Formula & Symmetry & Case & Functional & Atomic volume [Å3/atom] & expt. \\
\hline
Sr3PtO4 & No. 139 & - & HSE06 & 15.8 & - \\
Ge3Sn6C & No. 160 & - & r2SCAN & 27.5 & - \\
MgZn3SSe3 & No. 25 & - & r2SCAN & 22.7 & - \\
Ag3SF & R3 & - & PBEsol & 18.5 & - \\
ScNbC2 & No. 166 & - & AM05 & 11.5 & - \\
TaPdS2 & No. 166 & - & AM05 & 17.1 & - \\
ZnAlBO4 & I-4 & -0.8% biaxial strain in the (001) plane & PBEsol & 10.1 & - \\
CsNaS & No. 131 & - & GAM & 38.8 & CsNaS (P4/nmm): volume 30.43 Å³/atom (diffraction) \\
In3GaAl2P6 & No. 156 & - & PBEsol & 22.8 & - \\
TaZrC2 & P-6 & - & PET-MAD-S 1.6 (machine-learned potential) & 13.5 & - \\
CdAsS2Br & No. 12 & - & r2SCAN+D4 & 23.5 & - \\
BaCuAg & No. 38 & - & SevenNet-0 (machine-learned potential) & 28.4 & - \\
Pb4SnS4Se & No. 166 & (0001)-plane biaxial strain: +2% & HISS & 27.0 & - \\
tetragonal yttrium niobate & - & - & PET-OMat-S (machine-learned potential) & 12.8 & YNbO4 (C2/c): volume 12.36 Å³/atom (diffraction) \\
hafnium ditelluride (HfTe2) & No. 164 & - & BEEF-vdW & 32.3 & - \\
MgCd4Hg3Se8 & P3m1 & - & PET-MAD-S 1.6+D3(BJ) (machine-learned potential) & 28.4 & - \\
MnFeO3 & No. 146 & - & r2SCAN & 10.0 & - \\
W2GeSi3 & Amm2 & - & r2SCAN & 13.8 & - \\
TaNbAsP & No. 25 & (001)-plane biaxial strain: -2% & HSE12s & 16.0 & - \\
Zr2TiV3O2 & No. 44 & - & PET-OMat-S (machine-learned potential) & 14.9 & - \\
HfTiSi & No. 139 & - & r2SCAN & 17.1 & - \\
AlB2-type VB2 & P6/mmm & - & SevenNet-l3i5 (machine-learned potential) & 7.9 & volume 7.93 Å³/atom (295 K, diffraction) \\
hcp hafnium & No. 194 & (10-10)-plane biaxial strain: -1% & PET-MAD-S 1.6 (machine-learned potential) & 22.2 & unstrained Hf (P63/mmc): volume 22.35 Å³/atom (diffraction) \\
InCdBiBr2Cl4 & No. 5 & - & PBEsol & 32.1 & - \\
Cs2HgSe & No. 225 & - & HSE06 & 41.4 & - \\
ZnNi2V2O8 & Cmce & - & r2SCAN+rVV10 & 10.6 & - \\
PdMg5 & No. 189 & - & HSE06 & 19.6 & - \\
La2Al2Se & R-3m & - & mBEEF & 26.8 & - \\
ScAlCO & No. 166 & - & r2SCAN & 11.6 & volume 11.55 Å³/atom (293 K, diffraction) \\
Y2ScNiCu2Al3 & No. 38 & - & r2SCAN+rVV10 & 17.8 & - \\
half-Heusler TaPtGa & - & - & r2SCAN & 18.2 & - \\
TiHfZr2 & P4/mmm & - & PBEsol & 20.7 & - \\